DFT results

hafnium boride (Hf5B6) (space group Cmmm)
functional: r²SCAN
phonon-limited resistivity at 300 K: 20 μΩ cm

L12 Ni3Si
functional: r²SCAN
phonon-limited resistivity at 300 K: 36 μΩ cm
measured: resistivity 90 μΩ cm (295 K, upper end of the range 80–90 quoted in a review's table)

hafnium lead carbide (Hf2PbC) (space group P6_3/mmc)
functional: r²SCAN
phonon-limited resistivity at 300 K: 16 μΩ cm

Li2Ni3Zn4 intermetallic (space group P-3m1)
functional: r²SCAN
phonon-limited resistivity at 300 K: 11 μΩ cm

strontium lanthanum silicide (SrLaSi4) (space group I-4m2)
functional: r²SCAN
phonon-limited resistivity at 300 K: 28 μΩ cm

Y3Pd2 intermetallic (space group R-3)
functional: PBEsol
phonon-limited resistivity at 300 K: 212 μΩ cm

Sc2Cu3Al5 intermetallic (space group Cmc2_1)
functional: r²SCAN
phonon-limited resistivity at 300 K: 29 μΩ cm

Y3Zr5O3N4 (space group R3m)
functional: r²SCAN
phonon-limited resistivity at 300 K: 66 μΩ cm

holmium platinum germanide (HoPtGe) (space group Pnma)
functional: r²SCAN
phonon-limited resistivity at 300 K: 34 μΩ cm

zirconium lead telluride (Zr5Pb3Te) (space group P6_3/mcm)
functional: r²SCAN
phonon-limited resistivity at 300 K: 64 μΩ cm

calcium palladium germanide (Ca2PdGe3) (space group P6/mmm)
functional: PBEsol
phonon-limited resistivity at 300 K: 33 μΩ cm

KCuSn2 intermetallic (space group Cmcm)
functional: r²SCAN
phonon-limited resistivity at 300 K: 34 μΩ cm

Ho3S4 (space group Cmmm)
functional: r²SCAN
phonon-limited resistivity at 300 K: 25 μΩ cm

ordered Mg0.5Zn0.5Ga (space group Pnma)
functional: r²SCAN
phonon-limited resistivity at 300 K: 18 μΩ cm

ScHf3N4 (space group Pm-3m)
functional: r²SCAN
phonon-limited resistivity at 300 K: 12 μΩ cm

BiPtSe (space group P213)
functional: PBEsol
phonon-limited resistivity at 300 K: 43 μΩ cm

Zr4RhGa (space group I422)
functional: PBEsol
phonon-limited resistivity at 300 K: 72 μΩ cm

Na3Hg4Tl2 intermetallic (space group Cccm)
functional: r²SCAN
phonon-limited resistivity at 300 K: 30 μΩ cm

Y4AgIn3 (space group Im-3m)
functional: r²SCAN
phonon-limited resistivity at 300 K: 46 μΩ cm

La5Ru2 intermetallic (space group C2/c)
functional: r²SCAN
phonon-limited resistivity at 300 K: 279 μΩ cm

Au2InGa2 intermetallic (space group P6_3/mmc)
functional: r²SCAN
phonon-limited resistivity at 300 K: 12 μΩ cm

hafnium titanium indium carbide (Hf3TiIn2C2) (space group P3m1)
functional: PBEsol
phonon-limited resistivity at 300 K: 12 μΩ cm

Sc3 Se2 Si1 (space group Immm)
functional: r²SCAN
phonon-limited resistivity at 300 K: 19 μΩ cm

ZrAl2 (space group Cmmm)
functional: r²SCAN
phonon-limited resistivity at 300 K: 16 μΩ cm

Ni3B (space group Pnma)
functional: r²SCAN
phonon-limited resistivity at 300 K: 17 μΩ cm
measured: resistivity 21 μΩ cm (295 K)

HoPtSi (space group Pnma)
functional: r²SCAN
phonon-limited resistivity at 300 K: 32 μΩ cm

Ti2AlN MAX phase
functional: r²SCAN
phonon-limited resistivity at 300 K: 18 μΩ cm
measured: resistivity 34.3 μΩ cm (300 K, residual resistivity ratio 2.8)

NaCl-type HfC
functional: PBEsol
phonon-limited resistivity at 300 K: 13 μΩ cm
measured: resistivity 37 μΩ cm (cubic (A1))

hafnium titanium carbide (HfTi5C5) (space group C2/m)
functional: r²SCAN
phonon-limited resistivity at 300 K: 31 μΩ cm

CaTbPt6 intermetallic (space group P4/mmm)
functional: r²SCAN
phonon-limited resistivity at 300 K: 17 μΩ cm

hafnium zirconium oxide (Hf2ZrO) (space group Cc)
functional: r²SCAN
phonon-limited resistivity at 300 K: 54 μΩ cm

As1 N1 Ti3 (space group Cmcm)
functional: r²SCAN
phonon-limited resistivity at 300 K: 45 μΩ cm